Computed values

* In2BP3O12 (space group P63/m): HSE06 volume per atom 12.8 Å³ per atom; vs experiment: volume = 12.42 Å³/atom (293 K, diffraction)
* YAg2 (space group I4/mmm): HSEsol volume per atom 20.7 Å³ per atom